Within HSE06, CdCl2-type nickel chloride in R-3m is found to have a largest on-site spin moment of 1.686 μB. In the lab, it shows an ordered moment of 2.11 μB (for Ni).

Within PBE, BNb4Ni2 in Fd-3m is found to have a largest on-site spin moment of 0.000 μB.

Within PBE, AuCrS2 in R3m is found to have a largest on-site spin moment of 2.862 μB.

Co4MnO8Sb in C2/m was studied in r2SCAN, where its largest on-site spin moment equals 3.790 μB.

Mo3ReS5Se3 in P3m1 ((0001) biaxial strain, ε = +1.6%) was studied in PBE+D3(BJ), where its largest on-site spin moment equals 0.393 μB, its strain-induced change in total energy equals 5.458 meV atom⁻¹ and its average in-plane normal stress (+ tensile, − compressive) equals 3.223 GPa.

Within PBE+U, Ba2Mn2VF12 in P-1 is found to have a largest on-site spin moment of 4.630 μB.

Within PBE+U, KSrMnO3 in Cmce is found to have a largest on-site spin moment of 3.890 μB.

Within PBE+U, Mn3O8SiSn3 in Cmc2_1 is found to have a largest on-site spin moment of 4.540 μB.

Within PBEsol, MnTiO3 (manganese titanate) in R3c (at 4 gigapascals) is found to have a largest on-site spin moment of 4.099 μB. When MnTiO3 (R3c) at ambient pressure is measured, the ordered moment is 3.9 μB (for Mn, 2 K, neutron diffraction).

LaO6RuSc2 in R3 ([0001]–[1-100] shear strain: +6.75%) was studied in PBEsol, where its largest on-site spin moment equals 0.580 μB, its strain-induced change in total energy equals 7.824 meV atom⁻¹ and its shear stress equals 3.045 GPa.

Within PBE+U, Mn3Ni4O12Pb in Im-3 is found to have a largest on-site spin moment of 3.890 μB.

Within PBE+U, Ba3CoGaO6 in R-3c is found to have a largest on-site spin moment of 0.000 μB.

A freestanding sheet of FINi was studied in PBE+U, where its largest on-site spin moment equals 1.748 μB.

Li2NbNi3O8 in P6_3mc ((0001) biaxial strain, ε = -3%) was studied in PBE, where its largest on-site spin moment equals 0.713 μB, its strain-induced change in total energy equals 15.33 meV atom⁻¹ and its average in-plane normal stress (+ tensile, − compressive) equals -8.346 GPa.

HfO8TiV2 in Pm (at 8 gigapascals) was studied in r2SCAN, where its largest on-site spin moment equals 1.043 μB.

GdAlO3 in P3m1 was studied in r2SCANh, where its largest on-site spin moment equals 6.774 μB. In the lab, GdAlO3 (Pnma) shows an ordered moment of 6.1 μB (for Gd, below 0.83 of the Néel temperature, neutron diffraction).

RbNiCl3 (rubidium nickel chloride) in P6_3/mmc ([0001] axis strained by +2%, remaining dimensions unchanged) was studied in PBE+U, where its largest on-site spin moment equals 1.689 μB. Measurements on unstrained RbNiCl3 (P63/mmc) find an ordered moment of 1.2 μB (for Ni, neutron diffraction).

La3FeAl2O9 in P4/mmm (+1% biaxial strain in the (110) plane) was studied in PBEsol (remark: doubtful), where its largest on-site spin moment equals 2.094 μB.

Bi2MnSe2Te2 in R3m ((0001) biaxial strain, ε = +2%) was studied in rev-vdW-DF2, where its largest on-site spin moment equals 4.221 μB, its strain-induced change in total energy equals 5.036 meV atom⁻¹ and its average in-plane normal stress (+ tensile, − compressive) equals 1.410 GPa.

CuAlCr4S8 in F-43m was studied in PBE, where its largest on-site spin moment equals 2.953 μB. As measured, CuAlCr4S8 (F-43m) has an ordered moment of 2.2 μB (for Cr, 2 K, powder neutron diffraction).

GdPt2C in P6222 was studied in PBE+U, where its largest on-site spin moment equals 6.900 μB.

CrN2W in P3m1 was studied in PBEsol (remark: doubtful), where its largest on-site spin moment equals 1.331 μB.

Cu3Ni2 in R-3m (ε_[0001] = +2%, uniaxial) was studied in PBEsol (remark: doubtful), where its largest on-site spin moment equals 0.126 μB.

Na3Co3MnO8 in R-3m was studied in PBE+U, where its largest on-site spin moment equals 3.130 μB.

Ba2YMn3O7 in Pmmm was studied in PBE+U, where its largest on-site spin moment equals 4.350 μB.

beta-manganese pyrovanadate in C2/m ((100) biaxial strain, ε = +3%) was studied in PBE, where its largest on-site spin moment equals 4.259 μB, its strain-induced change in total energy equals 11.01 meV atom⁻¹ and its average in-plane normal stress (+ tensile, − compressive) equals 4.726 GPa. In experiments on unstrained Mn2V2O7 (alpha, triclinic, P-1), the ordered moment is 5.19 μB (single crystal, for Mn, 4 K, single-crystal neutron diffraction refinement).

Within r2SCAN, Pb3Mn2Si4O14 in P321 is found to have a largest on-site spin moment of 3.660 μB.

CoO4SnV in Imma was studied in r2SCAN, where its largest on-site spin moment equals 2.520 μB.

MnO8Sr4Ta in Cmmm was studied in PBE+U, where its largest on-site spin moment equals 3.850 μB.

Within PBE+U, O4PbV2 in Cmmm is found to have a largest on-site spin moment of 1.900 μB.

Within PBEsol, Al2FeO6Ru in R3 (remark: doubtful) is found to have a largest on-site spin moment of 3.419 μB.

Cs2F7MnRb in P4/mbm was studied in r2SCAN, where its largest on-site spin moment equals 2.820 μB.